DFT results

WC predicts that B2 MgAg has a volume of 18 Å³ per atom. Measurements on it find a volume of 17.64 Å³/atom (diffraction).
PBEsol predicts that c-boron nitride (under 16 GPa) has a volume of 6 Å³ per atom. Measurements on BN (F-43m) at ambient pressure find a volume of 5.91 Å³/atom (diffraction).
PBEsol predicts that cubic aluminum monophosphide (+2.4% uniaxial deformation along [001]) has a volume of 21 Å³ per atom.
WC gives cubic perovskite rubidium magnesium trifluoride a volume of 13 Å³ per atom.
GFN1-xTB (tight binding) predicts that CuPt-ordered InGaP₂ has a volume of 24 Å³ per atom.
MACE-MPA-0 (machine-learned potential) predicts that magnesium dicarbide (MgC₂) (I4/mmm) has a volume of 12 Å³ per atom.
PET-OMat-S (machine-learned potential) predicts that nickel disilicide (NiSi₂) (Fm3̄m) has a volume of 13 Å³ per atom. When it is measured, the volume is 13.17 Å³/atom (diffraction).
PET-MAD-S 1.6 (machine-learned potential) predicts that IrRu₅ (P6̄m2) has a volume of 14 Å³ per atom.
PBEsol predicts that B2 YZn has a volume of 22 Å³ per atom. Experimentally, it has a volume of 22.56 Å³/atom (diffraction).
PBEsol predicts that cubic strontium difluoride has a volume of 16 Å³ per atom. Experiment gives it a volume of 15.54 Å³/atom (diffraction).
PET-MAD-S 1.6 (machine-learned potential) predicts that B2 MgSc (Pm3̄m) has a volume of 23 Å³ per atom.
r2SCAN gives marcasite-type iron diselenide (under 6 GPa) a volume of 16 Å³ per atom. As measured, FeSe2 (Pnnm) at ambient pressure has a volume of 16.52 Å³/atom (198 K, diffraction).
MEAM (force field) gives rocksalt titanium(IV) carbide (Fm3̄m) (-1.2% isotropic strain within the (001) plane) a volume of 11 Å³ per atom. In experiments on unstrained TiC (Fm-3m), the volume is 10.13 Å³/atom (diffraction).
AM05 predicts that antifluorite dimagnesium germanide has a volume of 22 Å³ per atom.
PBEsol predicts that BeZnSeTe (R3m) has a volume of 22 Å³ per atom.
r2SCAN predicts that fluorite-type gold dialuminide has a volume of 18 Å³ per atom. Experimentally, it has a volume of 18.00 Å³/atom (diffraction).
PBEsol predicts that rutile zinc(II) fluoride (P4₂/mnm) (+2% isotropic strain within the (001) plane) has a volume of 12 Å³ per atom. In the lab, unstrained ZnF2 (P42/mnm) shows a volume of 11.56 Å³/atom (diffraction).
PET-OMAD-S (machine-learned potential) predicts that SrZn₂Sb₂ (P3̄m1) (+3% isotropic strain within the (0001) plane) has a volume of 27 Å³ per atom. In the lab, unstrained SrZn2Sb2 (P-3m1) shows a volume of 27.06 Å³/atom (diffraction).
spline MEAM (force field) gives body-centered cubic wolfram a volume of 16 Å³ per atom. When it is measured, the volume is 15.85 Å³/atom (diffraction).
bond-order (force field) predicts that zincblende zinc telluride (-0.5% isotropic strain within the (110) plane) has a volume of 27 Å³ per atom. When unstrained ZnTe (F-43m) is measured, the volume is 28.08 Å³/atom (diffraction).
PBEsol predicts that TiWN (P4/nmm) has a volume of 12 Å³ per atom.
PET-MAD-S 1.6 (machine-learned potential) gives anti-La2O3-type Mg₃Sb₂ (under 4 GPa) a volume of 24 Å³ per atom. Measurements on Mg3Sb2 (P-3m1) at ambient pressure find a volume of 26.18 Å³/atom (diffraction).
PBE gives AgPb (P4/mmm) a volume of 24 Å³ per atom.
PBEsol gives GaAl₂P₃ (Imm2) a volume of 20 Å³ per atom.
PBE gives barium hydride nitride (Ba₂NH) (R3̄m) (+1% isotropic strain within the (0001) plane) a volume of 25 Å³ per atom. In experiments on unstrained Ba2NH (R-3m), the volume is 23.97 Å³/atom (293 K, diffraction).
LDA predicts that delafossite YCuO2 (R-3m) has a volume of 15 Å³ per atom.
PBEsol gives zincblende zinc(II) sulfide (F4̄3m) (under 5 GPa) a volume of 18 Å³ per atom. In the lab, ZnS (F-43m) at ambient pressure shows a volume of 19.09 Å³/atom (diffraction).
PET-OMAD-S (machine-learned potential) predicts that BaSrCl4 (P4/mmm) has a volume of 30 Å³ per atom.
PBEsol predicts that ScGaN₂ (R3̄m) (under 16 GPa) has a volume of 10 Å³ per atom.
LDA predicts that YScN₂ (P3m1) has a volume of 15 Å³ per atom.
PBEsol predicts that zincblende aluminium arsenide has a volume of 23 Å³ per atom. Experimentally, it has a volume of 22.67 Å³/atom (diffraction).
MACE-MPA-0 (machine-learned potential) predicts that TaVC₂ (P3̄m1) has a volume of 11 Å³ per atom.